DFT results

According to DD-r2SCANH, Mg<sub>2</sub>SeS (space group P-4m2) (uniaxial [100] strain of -3%, laterally clamped) has a calculated E<sub>g</sub> (direct) of 4.691 eV.
At the HSEsol level, CO<sub>2</sub> phase I shows a calculated E<sub>g</sub> (direct) of 8.499 eV.
According to SevenNet-0 (machine-learned potential), SnZnIn<sub>2</sub>Se<sub>4</sub> (space group I-42m) has an average volume per atom of 27.8 Å^3/atom.
According to MS0, ZnCu<sub>3</sub>Ca<sub>2</sub> (space group R-3m) has an average DOS within approximately ±0.2 eV of the Fermi level of 0.476 states/eV per atom.
According to rVV10, Ti4Ta4TeSe3 (space group I4mm) has a heat of formation of -0.61 eV atom⁻¹.
According to DFT (PBEsol), GaCuS<sub>2</sub> (space group Ima2) has a total-energy difference E − E(ordered P-4m2) of 39.67 meV/atom.
According to SCAN+rVV10, ZnAs<sub>2</sub> (space group I4<sub>1</sub>22) has an average volume per atom of 21.0 Å^3/atom. Measurements on ZnAs2 (P21/c) find a volume of 23.29 Å³/atom (diffraction).
At the DFT (r2SCAN) level, MnCrSe<sub>4</sub> (space group C2/m) shows an average DOS within approximately ±0.2 eV of the Fermi level of 0.327 states/eV per atom, a spin polarization near the Fermi level of 48.80 % and a largest on-site spin moment of 3.353 μ_B.
At the hybrid DFT (HSE06) level, Zr<sub>3</sub>GeP (space group Cmcm) (remark: without LO-TO splitting) shows a highest Γ-point phonon frequency of 480 cm-1.
At the PET-OMAD-S (machine-learned potential) level, AgCuPd<sub>4</sub> (space group C2/m) shows a softest optical mode frequency at q = 0 (negative if unstable) of 102.5 cm-1.
At the PET-OMat-S (machine-learned potential) level, PuIn2 (space group Cmmm) (remark: not the ground state) shows a Debye temperature derived from elastic moduli of 173.9 K.
At the r2SCAN+rVV10 level, In<sub>8</sub>CoSc<sub>2</sub> (space group P4/mmm) shows an average DOS within approximately ±0.4 eV of the Fermi level of 0.412 states/eV per atom.